Simulation summary

| crystal | space group | case | experimental value | functional | remark | result |
|---|---|---|---|---|---|---|
| Au2Pd3Zr | Cmmm | - | - | EAM (force field) | - | V/N 17.1 Å³/atom |
| LaMn2Si2 | I4/mmm | - | ordered moment = 2.74 μB (for Mn, 4.2 K, neutron powder diffraction) | optB86b-vdW | - | mean density of states in a window of roughly ±0.2 eV centred on E_F 0.626 states/eV per atom; spin polarization near the Fermi level -8.30 %; maximum site-projected spin moment 1.808 μB |
| aluminum antimonide | P63/mmc | -2% biaxial strain in the (0001) plane | - | rMS-RPBEl | - | mean density of states in a window of roughly ±0.2 eV centred on E_F 0.370 states/eV per atom; ⟨v_F⟩ 7.752 10⁵ m/s; mean in-plane normal stress in the tension-positive convention -1.288 GPa |
| Ni5Pd | R32 | - | - | EAM (force field) | - | V/N 11.7 Å³/atom |
| ordered In0.2Al0.8N | Imm2 | - | - | BLYP+D3 | - | directionally averaged hole effective mass (harmonic mean) 1.124 m_0 |
| half-Heusler lithium zinc arsenide | - | +2% uniaxial strain along [110], other dimensions held | - | WC | - | strain energy per atom 2.200 meV atom⁻¹; tension-positive uniaxial stress 2.251 GPa |
| Sc2In2YN5 | R3m | - | - | HSE06 | - | calculated band gap E_g 2.24 eV |
| Ruddlesden-Popper barium orthostannate | I4/mmm | +1.5% uniaxial strain along [100] | - | r²SCAN | - | calculated band gap E_g 3.36 eV |
| ZnHg4S4Se | R3m | - | - | MACE-MPA-0 (machine-learned potential) | - | B_0 50 GPa |
| Zn3PbSe4 | P-43m | on the lattice of PbZn3S4 | - | HSE06 | - | calculated minimum direct band gap 1.986 eV |
| γ′-tetracobalt nitride | - | -1% uniaxial strain along [111] | Co4N (Pm-3m): ordered moment = 1.75 μB (film, for Co, 17 K, polarised neutron reflectivity at 0.5 T) | PBEsol | - | mean density of states in a window of roughly ±0.2 eV centred on E_F 1.321 states/eV per atom; spin polarization near the Fermi level -78.66 %; maximum site-projected spin moment 1.925 μB; strain energy per atom 0.740 meV atom⁻¹; tension-positive uniaxial stress -2.461 GPa |
| Ga4NP2Sb | P-4m2 | - | - | HSE03 | - | B_0 89 GPa |
| Cd3ZnS3Se | R3m | - | - | PBEsol | without LO-TO splitting | ω_max(Γ) 287 cm-1 |
| SnCu | P6/mmm | - | - | r²SCAN | without LO-TO splitting | ω_max(Γ) 193 cm-1 |
| MgLiCsO2 | C2/m | - | - | DD-r2SCANH | - | calculated minimum direct band gap 6.512 eV |
| Ga2NP | R3m | +2% uniaxial strain along [1-100] | - | PBEsol | - | mean density of states in a window of roughly ±0.2 eV centred on E_F 0.075 states/eV per atom; intraband plasma frequency ω_p (isotropic average) 1.649 eV; mean ρ_0 × λ over crystal directions 89.91 10⁻¹⁶ Ω m²; strain energy per atom 2.499 meV atom⁻¹; tension-positive uniaxial stress 2.682 GPa |
| Ca2Ge3O8 | C2/m | - | - | r²SCAN | - | length of lattice vector a 11.14 Å; unit cell dimension b 5.880 Å; unit-cell parameter c 4.920 Å; crystallographic density D_x 4.676 g/cm^3; mean nearest-neighbour distance 1.938 Å; conventional unit-cell parameter β 110.2 degrees |
| LiCsTe | Pnma | - | - | PBEsol | - | Debye temperature from elastic wave velocities 132.6 K |
| B4P2AsSb | Pmm2 | at 10 GPa | - | DD-r2SCANH | - | calculated minimum direct band gap 1.393 eV |
| V3Co4Zn | R-3m | - | - | MACE-MPA-0 (machine-learned potential) | - | c44 35.00 GPa; VRH Poisson's ratio 0.400; longitudinal acoustic velocity (polycrystalline average) 5.319 km/s; speed of sound (shear waves, polycrystal) 2.176 km/s; Debye temperature from elastic wave velocities 321.0 K |
| Ge6MoWCo4 | I4/mmm | - | - | AM05 | doubtful: it includes the strain energy of another functional's geometry | E_form -0.01 eV per atom |
| InAlPAs | P3m1 | -4.5% uniaxial strain along [1-100], other dimensions held | - | PET-OMat-S (machine-learned potential) | - | strain energy per atom 18.35 meV atom⁻¹; tension-positive uniaxial stress -5.329 GPa |
| ZnN6 | C2 | +3% uniaxial strain along [100] | - | r2SCAN+rVV10 | - | calculated minimum direct band gap 3.782 eV |
| BiSn2Sr | P4/mmm | - | - | vdW-DF3-opt1 | doubtful | ⟨v_F⟩ 6.209 10⁵ m/s |